Simulation summary

We ran DFT (PBE) on HfNb$_{3}$O$_{8}$ (C222, No. 21) and found that its calculated VBM–CBM gap is 0.00 eV.
We ran LAK on ZrTa2Si6 (C222) (-1.6% biaxial strain in the (010) plane) and found that its D(E) averaged from about 0.2 eV below to about 0.2 eV above E$_{F}$ is 0.195 states/eV per atom.
We ran DFT (PBE) on delafossite copper tantalum nitride (uniaxial strain ε = -3% along [1-100]) and found that its directionally averaged hole effective mass (harmonic mean) is 0.323 m_0, its strain energy is 11.73 meV atom⁻¹ and its longitudinal stress in uniaxial tension (+) or compression (−) is -9.815 GPa.
When gallium bismide (P6$_{3}$/mmc, No. 194) is calculated with DFT (PBEsol), the formation energy from the elements is 0.11 eV/atom.
We ran MACE-MPA-0 (machine-learned potential) on Ti3TaCo12 (R-3m) (remark: without LO-TO splitting) and found that its highest optical phonon frequency at Γ is 278 1/cm.
We ran PBE0@PBE on paraelectric lithium metaniobate (ε$_{biax}$ = +1.5% in the (11-20) plane) and found that its calculated smallest direct gap is 5.121 eV. Measurements on unstrained LiNbO3 (R3c) find a smallest direct gap of 4.12 eV (optical absorption).
We ran WC on trigonal PbSnCdCl6 (P312) and found that its electron effective mass m* is 0.37 m_0.
We ran MACE-MPA-0 (machine-learned potential) on a two-dimensional structure of H$_{2}$MnO$_{2}$ (remark: without LO-TO splitting) and found that its highest optical phonon frequency at Γ is 3721 1/cm.
We ran RPBE on InSc3O6 (Cm) and found that its electron effective mass m* is 0.64 m_0.
When TaSi (Fm-3m, No. 225) is calculated with MACE-MPA-0 (machine-learned potential), the aggregate compressional wave velocity V$_{P}$ is 4.862 km s⁻¹, the polycrystalline transverse sound velocity is 3.111 km s⁻¹ and the θ$_{D}$^el is 401.2 K.
When TaBiSr$_{2}$O$_{6}$ (Pmm2, No. 25) (cell parameters taken from Ba$_{2}$BiTaO$_{6}$) is calculated with revPBE (remark: doubtful), the electron effective mass m* is 3.48 m_0.
We ran r2SCAN meta-GGA on GeCSi$_{6}$ (R3, No. 146) (ε$_{biax}$ = -1% in the (0001) plane) and found that its D(E) averaged from about 0.2 eV below to about 0.2 eV above E$_{F}$ is 0.118 states/eV per atom, its strain energy is 2.310 meV atom⁻¹ and its average of the two in-plane principal stresses (tension taken as positive) is -2.186 GPa.
When Cu$_{2}$SrGe$_{2}$ (I4/mmm, No. 139) (cell parameters taken from LaCu$_{2}$Ge$_{2}$) is calculated with DFT (PBEsol), the D(E) averaged from about 0.2 eV below to about 0.2 eV above E$_{F}$ is 0.308 states/eV per atom, the ħω_p (directional average) is 5.912 eV, the in-plane Drude plasma frequency is 5.378 eV, the free-carrier plasma energy in the c direction is 6.857 eV, the orientation-averaged ρλ product is 12.54 10⁻¹⁶ Ω m² and the basal-plane resistivity scaling figure of merit (ρ$_{0λ}$) is 14.41 10⁻¹⁶ Ω m².
When KRbCl$_{2}$ (P4/mmm, No. 123) is calculated with DFT (PBE), the atomic volume is 30.1 A^3/atom.
When NbSeTe (P-6m2, No. 187) (P-6m2-ordered, unlike-pair fraction 35%) is calculated with PBE+D3(BJ), the cell parameter a is 3.496 Å, the unit-cell edge length c is 26.21 Å, the D$_{calc}$ is 7.171 g/cm3 and the average distance from each atom to its closest neighbor is 2.673 Å.
We ran r2SCAN+rVV10 on Ti2NbCN2 (Amm2) (-0.5% biaxial strain in the (100) plane) and found that its D(E) averaged from about 0.4 eV below to about 0.4 eV above E$_{F}$ is 0.363 states/eV per atom.
We ran DFT (PBEsol) on NiCo$_{3}$Li$_{4}$O$_{8}$ (R-3m, No. 166) and found that its atomic volume is 8.0 A^3/atom.
When MoTa$_{2}$HfC$_{4}$ (R3m, No. 160) is calculated with MACE-MPA-0 (machine-learned potential) (remark: without LO-TO splitting), the highest optical phonon frequency at Γ is 672 1/cm.
We ran DFT (PBE) on bcc hafnium metal (2 GPa) and found that its atomic volume is 21.8 A^3/atom. In experiments on Hf (P63/mmc) at ambient pressure, the volume is 22.35 Å³/atom (diffraction).
When NaCl-type caesium iodide (ε$_{biax}$ = +1.5% in the (001) plane) is calculated with PBE+D3(BJ)+SOC, the softest optical mode frequency at q = 0 (negative if unstable) is 59.32 1/cm.
When Ti$_{2}$VHfO$_{8}$ (Cmm2, No. 35) (ε$_{biax}$ = +1% in the (100) plane) is calculated with DFT (PBEsol), the largest local spin magnetic moment μ$_{spin}$ is 0.894 μB, the strain energy is 2.603 meV atom⁻¹ and the average of the two in-plane principal stresses (tension taken as positive) is 4.196 GPa.
We ran SevenNet-0+D3(BJ) (machine-learned potential) on Zn$_{5}$Hg$_{2}$STe$_{6}$ (R3m, No. 160) and found that its compression modulus is 47 GPa.
We ran r2SCAN meta-GGA on Pt$_{2}$Co$_{3}$Fe$_{3}$ (Pmmm, No. 47) (remark: doubtful: it includes the strain energy of another functional's geometry) and found that its formation energy from the elements is -0.18 eV/atom.
When FeCoPt2 (Fm-3m) is calculated with PW91 (remark: not the ground state), the magnetic moment is 1.39 Bohr magnetons per atom.